Computed values

r²SCAN+SOC predicts that KReBr6 (R-3) has a density of states within about 0.2 eV of the Fermi energy of 0.513 states/eV per atom, a highest spin moment of any atom of 1.718 μ_B and a largest orbital moment magnitude on any atom of 0.091 μ_B. GAM gives Ag4WO5 (I4/m) (+1% biaxial strain in the (001) plane) a cell volume per atom of 16 Å^3/atom. N12 predicts that VNiCoGa (F-43m) has a cell volume per atom of 12 Å^3/atom. DFT (LDA) predicts that C$_7$H$_5$IO$_2$ (No. 4) (P = 3 GPa) has a computed band gap of 1.8 eV. DFT (LDA) predicts that C$_{16}$H$_{30}$Si$_2$ (No. 2) (P = 1 GPa) (remark: doubtful) has a CBM effective mass of 4.95 m₀. DFT (r2SCAN) gives CaZnTeSO8 (P3m1) a cell volume per atom of 14 Å^3/atom. DFT (r2SCAN) gives NbW$_2$S$_3$Te$_3$ (No. 8) (under biaxial strain of +2.4% in the (100) plane) a density of states within about 0.2 eV of the Fermi energy of 0.348 states/eV per atom. DFT-PBEsol gives SrCaIrGaO6 (Cm) (+2% uniaxial strain along [001]) (remark: doubtful: two programs disagree under PBEsol) a density of states within about 0.2 eV of the Fermi energy of 0.518 states/eV per atom and a spin polarization near E$_F$ of -34.54 %. DFT-PBEsol predicts that SrCaRu$_2$O$_6$ (No. 12) has a cell volume per atom of 11 Å^3/atom. r²SCAN0 gives CdZn$_2$Se$_2$Te (No. 156) (lattice parameters set to MgZn$_2$Se$_2$Te values) a computed band gap of 1.8 eV. hybrid DFT (HSE06) predicts that YCuSTe (No. 14) (+2.25% shear deformation between [010] and [100]) has a computed band gap of 1.2 eV. SevenNet-0 (machine-learned potential) predicts that Tl$_2$Cu$_2$TiSe$_4$ (No. 12) has a bulk modulus B of 21 GPa. hybrid DFT (HSE06) gives Sr2Sc2O5 (Pbam) (at 6 GPa) a computed minimum direct energy gap of 4.444 eV. DFT-PBEsol gives GaAl$_3$As$_2$P$_2$ (No. 6) (under uniaxial strain of -1.5% in the [010] direction) a computed minimum direct energy gap of 1.243 eV. hybrid DFT (HSE06) gives Y$_2$Pt$_2$In (No. 127) (under biaxial strain of +3% in the (001) plane) an E$_{strained}$ − E$_{unstrained}$ of 20.67 meV/atom and a half-trace of the in-plane stress tensor (compression negative) of 4.861 GPa. TASK gives NiAs-type BaO ((11$\bar{2}$0) plane strained biaxially by -2.4%, remaining dimensions unchanged) an absorption edge at α = 10 μm⁻¹ of 5.263 eV, a reflectance at 589 nm of 10.47 %, a refractive index at 589 nm of 1.957, a k (589 nm) of 0.000, a refractive index at 193 nm of 2.368 and a k (193 nm) of 0.606. Measurements on unstrained BaO (Fm-3m) find a refractive index of 1.98 (at 589.3 nm, 293 K). PET-OMat-S (machine-learned potential) predicts that RbCrSe2O8 (P-3) (remark: without LO-TO splitting) has a top zone-centre optical mode of 903 cm-1. DFT (LDA) gives 1T-TiS$_2$ (+1.5% shear deformation between [1$\bar{1}$00] and [11$\bar{2}$0]) a density of states within about 0.2 eV of the Fermi energy of 0.224 states/eV per atom, an avg. Fermi velocity v$_F$ of 3.731 10⁵ m/s, an E$_{strained}$ − E$_{unstrained}$ of 0.773 meV/atom and a stress in shear of 0.955 GPa. hybrid DFT (HSE06) gives GeSc$_2$HfO$_6$ (No. 187) (lattice parameters set to CdSc$_2$HfO$_6$ values) (remark: doubtful) a computed band gap of 0.3 eV. DFT-PBEsol gives TaCo (No. 51) a density of states within about 0.4 eV of the Fermi energy of 1.044 states/eV per atom. DFT (LDA) predicts that SnSi$_7$C$_3$Ge$_5$ (No. 160) has a density of states within about 0.4 eV of the Fermi energy of 0.107 states/eV per atom. hybrid DFT (HSE06) gives chalcopyrite ZnGeAs$_2$ (under biaxial strain of +2% in the (100) plane) a cell volume per atom of 23 Å^3/atom. In experiments on unstrained ZnGeAs2 (I-42d), the volume is 22.40 Å³/atom (diffraction). DFT-PBEsol gives PtRuNiSi3 (Pm, No. 6) a cell volume per atom of 13 Å^3/atom. r²SCAN+D4 gives Ba$_4$Cu$_2$Au (No. 1) (Cm ordering) a density of states within about 0.4 eV of the Fermi energy of 0.801 states/eV per atom.